According to HSEsol, the (100) tetragonal Nb2Ni surface (#140) (9.2 Å thick film) has a density of states within about 0.2 eV of the Fermi level of 0.841 states/eV per atom.
At the PBEsol level, the (010) surface of RhAsS (Pca21) (5.8 Å film) shows an electron affinity of 4.61 eV.
At the PET-OMat-S (machine-learned potential) level, triclinic Ir4Pt4Cu5Ni (#1) shows a transverse speed of sound in a polycrystal of 2.225 km/s and an elastic Debye temperature of 309.8 K.
At the r2SCAN+SOC level, an Ir substitutional on Nb (Ir_{Nb}) in A15 Nb3Au (on 1 of 24 sublattice sites) shows a density of states within about 0.4 eV of the Fermi level of 1.049 states/eV per atom.
According to HSE06, γ-gallium selenide (#160) has a computed widest gap near the Fermi level of 1.622 eV and a computed gap between filled and empty levels of 1.622 eV. As measured, it has a band gap of 2.1 eV (Photoluminescence).
At the PBEsol level, a Li substitutional on Mn (Li_{Mn}) in orthorhombic MnAl6 (on 1 of 4 sublattice sites) shows a density of states within about 0.4 eV of the Fermi level of 0.377 states/eV per atom.
According to PBEsol+D3(BJ), the (110) monoclinic RbSnCl2I surface (#11) (9.2 Å thick film) has an ionization potential of 6.15 eV.
At the rVV10 level, a Mg substitutional on Nb (Mg_{Nb}) in 2H-niobium diselenide (#194) (on 1 of 8 sublattice sites) shows a density of states within about 0.4 eV of the Fermi level of 0.660 states/eV per atom.